DFT results

[DD-r²SCANH] triclinic C7H5NO5 [P-1], under biaxial strain of +1.6% in the (100) plane: calculated Eg (direct) = 5.199 eV
[DFT-LDA] rhombohedral GeBi2Te4 [R-3m]: volume per atom = 31.0 Å³/atom; vs experiment: volume 29.61 Å³/atom (diffraction)